DFT results

Compound, Symmetry, System, Functional, Volume [Å³/atom], measured
CdZn5MgO7, No. 8, -, DFT-LDA, 11.9, -
Hg3STe2, No. 186, -, GGA-PBEsol, 31.4, -
Sn2Ge3C, P3m1, +1.2% biaxial strain in the (10-10) plane, r²SCAN, 22.8, -
beta-Sn, I41/amd, -3% uniaxial strain along [110], PET-OMat-S (machine-learned potential), 28.2, unstrained Sn (I41/amd): volume 27.05 Å³/atom (diffraction)
Si6GeC5, No. 157, -, DFT-LDA, 11.4, -
Al4Se3S2, No. 12, -, DFT-LDA, 18.9, -
VCs2I3F, No. 71, -, HISS, 37.2, -
NiPtS4, No. 10, -, rVV10, 17.7, -
MoAs2, No. 12, +0.8% biaxial strain in the (001) plane, HSE, 16.7, unstrained MoAs2 (C2): volume 16.77 Å³/atom (diffraction)
Pt3Ir3GeSi2, P-62m, -, r²SCAN+SOC, 14.6, -
α-SnSe, -, -, r²SCAN+rVV10, 27.3, SnSe (Fm-3m): volume 27.27 Å³/atom (diffraction)
TiHfCAs, P63mc, -, GGA-PBEsol, 14.2, -
In3Ga3Sb2As2P2, Cm, -, r²SCAN, 26.5, -
SnNi3, No. 139, -, r²SCAN, 12.6, SnNi3 (Fm-3m): volume 13.37 Å³/atom (diffraction)
Mg2SrSb2, No. 139, -, PET-MAD-S 1.6 (machine-learned potential), 29.2, Mg2SrSb2 (P-3m1): volume 29.96 Å³/atom (diffraction)
Mg2LaSi2, P4/mmm, -, GGA-PBEsol, 21.1, -
Ga3RuSc3Ge2, No. 189, -, DFT-LDA, 16.5, -
Zn2Pb2STe2Se, No. 6, -, BEEF-vdW, 30.9, -
AlInBSb3, No. 31, -, GGA-PBEsol, 26.5, -
Sr2NiAu3Zn4, Amm2, -, MACE-MPA-0 (machine-learned potential), 21.1, -
BiSI, No. 11, -, optB88-vdW, 35.1, BiSI (Pnma): volume 29.62 Å³/atom (diffraction)
Al2CO, No. 115, +2% biaxial strain in the (001) plane, DFT-LDA, 11.0, -
Sc2Ba2Si2O, No. 139, -, GGA-PBEsol, 23.6, -
ScLi2NaP2, No. 164, -, r²SCAN, 16.8, -